Computed values

Tin substituting for hafnium (Sn_Hf) (site 2 of 2) in Hf2Se3Te3Zr in P3m1, trigonal (site fraction 1/8) was studied in PET-OMAD-S (machine-learned potential) (remark: doubtful: it includes the strain energy of another functional's geometry), where its substitution energy E_sub equals 2.94 eV.

Within r²SCAN, mercury zinc telluride (Hg2ZnTe3) in P1, triclinic is found to have a calculated gap between the highest occupied and lowest unoccupied levels of 0.088 eV.

Within PBEsol, Sb substituting for Ge (next to 3 Si and 1 Sn) in SnSi2CGe2 in P3m1 (1 in 8) is found to have an a of 3.827 Å, a c-axis lattice parameter of 9.400 Å, a doped-site bond distance d_avg, averaged over the 4 nearest neighbours of 2.608 Å and a volume change per atom of 2.081 %.

Within PBEsol, a neutral antimony antisite on the aluminum site (Sb_Al) in AlInPSb in P3m1, trigonal (36-atom supercell) is found to have an average displacement of first-nearest-neighbor atoms away from the defect site of 0.251 Å and a greatest distance moved by any host atom of 0.255 Å.

titanium cobalt germanide (TiCoGe) in P-62m, hexagonal was studied in AM05, where its calculated energy band gap equals 0.00 eV.

Within PBEsol, a (11-20) slab of C2HfSi in R3m, rhombohedral (film thickness 6.6 Å) is found to have a surface formation energy of 1.70 J/m².

A (100) slab of AlAs2Ga2P in I-4m2, tetragonal (film thickness 7.9 Å) was studied in HSE06@PBE, where its IP equals 5.59 eV.

Within r²SCAN+D3(BJ), a neutral vacancy (V_Se) in Se in P3_121, trigonal (27-atom cell, chemical potentials of the pure elements) (remark: doubtful: it relaxed to a cell whose proportions differ from the given one's by over 8%) is found to have a formation enthalpy of 1.42 eV.

Within SevenNet-0 (machine-learned potential), scandium copper indium oxide (ScCu3In2O6) in C2/m, monoclinic is found to have a lowest zone-center optical phonon frequency (negative if imaginary) of 49.77 1/cm.

Within HSE06, a (100) slab of rubidium platinum sulfide (Rb2PtS2) in Immm, orthorhombic (film thickness 7.4 Å) is found to have an E_vac − E_F of 3.33 eV.

A neutral palladium self-interstitial (Pd_i) in fcc Pd (27-atom supercell) was studied in PBE, where its greatest distance moved by any host atom equals 0.373 Å.

Within PBE, a sheet of TiMoTe2Se2 is found to have a mean distance to the closest neighbouring atom of 2.599 Å, a vertical height h between the lowest and highest atoms of 3.917 Å, an a of 6.907 Å, a length of lattice vector b of 6.964 Å, an average distance between Se and its 3 nearest neighbours of 2.553 Å and an average distance between Te and its 3 nearest neighbours of 2.785 Å.

Within PET-OMAD-S (machine-learned potential), Ge2SiSn in I-42d, tetragonal is found to have a heat of formation of 0.04 eV atom⁻¹.

Cd substituting for Sc in ScTaPd6 in P4/mmm (1 in 4) was studied in PBEsol, where its a equals 3.927 Å, its c-axis lattice parameter equals 7.850 Å, its doped-site bond distance d_avg, averaged over the 12 nearest neighbours equals 2.830 Å and its volume change per atom equals 0.169 %.

Niobium substituting for vanadium (Nb_V) in tantalum vanadium boride (Ta2VB6) in R-3m, rhombohedral (site fraction 1/4) was studied in PBE, where its N(E) within ~0.4 eV of E_F equals 0.384 states/eV per atom.

A (11-20) slab of indium gallium aluminum nitride (InGaAlN3) in P3m1, trigonal (film thickness 9.8 Å) was studied in HSE06@PBE, where its IP equals 6.13 eV.

Within PBE, a (001) slab of GeO4Zr in I4_1/a, tetragonal (film thickness 10.5 Å) (remark: doubtful: it includes the strain energy of another functional's geometry) is found to have a surface formation energy of 0.78 J/m².

Gallium substituting for silicon (Ga_Si) (site 1 of 3) in GeSi3Ti2 in C222, orthorhombic (dopant: Ga, 5.56%) was studied in LDA, where its N(E) within ~0.4 eV of E_F equals 0.386 states/eV per atom.

zinc telluride (ZnTe) in I-4m2, tetragonal ((001) biaxial strain, ε_∥ = +1.2%) was studied in HSE06@PBE, where its calculated maximum gap around the Fermi energy equals 1.877 eV and its calculated gap between the highest occupied and lowest unoccupied levels equals 1.877 eV. As measured, unstrained ZnTe (F-43m) has a band gap of 2.26 eV.

Within PBEsol, a (100) slab of iron aluminum boride (Fe2AlB2) in Cmmm, orthorhombic (film thickness 8.7 Å) is found to have an E_vac − E_F of 4.95 eV.

Within MS2, a (110)-cut slab of Sn (thickness ≈ 10 Å, In substituted for the outermost Sn) is found to have an E_vac − E_F of 4.15 eV.

Within PET-OMat-S+D3(BJ) (machine-learned potential), GeS2Se2Sn in Pm, monoclinic is found to have a compression modulus of 38 GPa.

Within PBE, zinc substituting for iron (Zn_Fe) in Fe2Co3 intermetallic in I4/mmm, tetragonal (dopant: Zn, 25%) is found to have a N(E) within ~0.4 eV of E_F of 0.788 states/eV per atom, a spin polarization near the Fermi level of -57.42 %, a total spin magnetic moment of the cell of 17.82 μB and a maximum local spin moment of 2.726 μB.

AgCuAu3Sn3 in Pm was studied in PBEsol, where its N(E) within ~0.4 eV of E_F equals 0.411 states/eV per atom.

A (110) slab of C2SiSn in I-42d, tetragonal (film thickness 6.7 Å) was studied in PBE, where its surface formation energy equals 2.23 J/m².

An isolated sheet of stibnite S3Sb2 (thickness 1 layer) was studied in PBE+D3(BJ), where its calculated direct gap E_g,dir equals 1.293 eV. Measurements on bulk S3Sb2 (Pnma) find a smallest direct gap of 1.72 eV (single crystal, optical absorption).

Within PBE, Hf2ZrSi3N8 in P1 (remark: doubtful) is found to have an electron effective mass of 1.04 m_0.

Within PBEsol+U, a (100) slab of hafnium titanium oxide (HfTiO4) in I-4m2, tetragonal (film thickness 3.9 Å) is found to have an IP of 7.19 eV.

Within rev-vdW-DF2, GeSi3Ta2Ti2 in Pm, monoclinic is found to have a N(E) within ~0.4 eV of E_F of 0.575 states/eV per atom.

Within revPBE+D3, zinc substituting for aluminum (Zn_Al) (site 2 of 2) in gallium aluminum nitride (Ga2AlN3) in P3m1, trigonal (dopant: Zn, 25%) is found to have a calculated maximum gap around the Fermi energy of 1.573 eV and a calculated gap between the highest occupied and lowest unoccupied levels of 0.000 eV. Measurements on Ga2AlN3 (alloy, P63mc) find a band gap of 4.09 eV (film, photoluminescence peak).

Within LDA, the (001) surface of orthorhombic PtSi in Pnma (14.8 Å film) (remark: doubtful: it includes the strain energy of another functional's geometry) is found to have a surface formation energy of 1.82 J/m².

Fe substituting for Si (site 1 of 2) in HfSiO4 in P21 (1 in 4) was studied in PBE, where its calculated maximum gap around the Fermi energy equals 1.379 eV and its calculated gap between the highest occupied and lowest unoccupied levels equals 1.242 eV. Experimentally, undoped HfSiO4 (amorphous) has a band gap of 6.0 eV.